DFT results

According to r2SCAN+rVV10, WSb$_{2}$O$_{6}$ (No. 12) has a density of 6.92 g/cm³, an energy above the lowest-energy combination of other phases of 114 meV/atom and an atomization energy per atom of 5.19 eV per atom. As measured, WSb2O6 (tungstibite, P21212) has a density of 6.9 g/cm³ (single crystal).
According to r2SCAN, zirconium cobalt boride (ZrCo$_{3}$B$_{2}$) (No. 191) has an average volume per atom of 10 Å^3/atom. Experiment gives it a volume of 10.39 Å³/atom (diffraction).
According to r2SCAN, hafnium silicide (Hf$_{2}$Si) (No. 140) has a bulk modulus B of 148 GPa.
According to RPBE, the (102) surface plane of cobalt nickel germanide (CoNi$_{3}$Ge$_{4}$) (No. 11) (spin-unpolarized) has a surface formation energy of 1.2 J m-2.
At the r2SCAN level, Sr$_{2}$Pd$_{2}$Bi intermetallic (No. 71) shows a magnetic moment per atom of 0.0 Bohr magnetons per atom.
According to a hybrid's calculation of manganese's light (HSE06 ΔSCF on r2SCAN+U's structure, scaled to measurement), magnesium cadmium selenide (MgCdSe$_{2}$) (No. 33) has a Mn²⁺ emission energy of 2.188 eV.
According to r2SCAN, VFe intermetallic (No. 221) (spin-unpolarized) has an average volume per atom of 11 Å^3/atom. When VFe (Pm-3m) is measured, the volume is 12.32 Å³/atom (diffraction).
At the r2SCAN+rVV10 level, the (01$\bar{1}$8) surface plane of lithium lead sulfide (Li$_{2}$Pb$_{2}$S$_{3}$) (No. 166) shows a surface formation energy of 0.4 J m-2.